BaSiN2 (space group #15) was studied in r2SCAN+rVV10, where its volume per atom equals 16.0 A^3/atom. As measured, BaSiN2 (Cmce) has a volume of 15.09 Å³/atom (150 K, diffraction). Li5NS (space group #109) was studied in r2SCAN+rVV10, where its volume per atom equals 10.6 A^3/atom. YAlO3 (space group Pmc21) was studied in r2SCAN meta-GGA, where its volume per atom equals 10.1 A^3/atom. In the lab, YAlO3 (P63/mmc) shows a volume of 12.34 Å³/atom (diffraction). ZrTi2N4 (space group Pnma) was studied in r2SCAN meta-GGA, where its volume per atom equals 12.4 A^3/atom. Within HSE06 hybrid DFT, LuSF (space group #166) is found to have a volume per atom of 18.6 A^3/atom. In the lab, LuSF (R-3m) shows a volume of 18.72 Å³/atom (diffraction). Within r2SCAN meta-GGA, MnGeTe3 (space group #162) is found to have a volume per atom of 30.2 A^3/atom. Within r2SCAN+U, YMn2O4 (space group #10) is found to have a volume per atom of 12.8 A^3/atom. La2PdPtBi2 (space group P-4m2) was studied in HSE06 hybrid DFT, where its volume per atom equals 27.5 A^3/atom.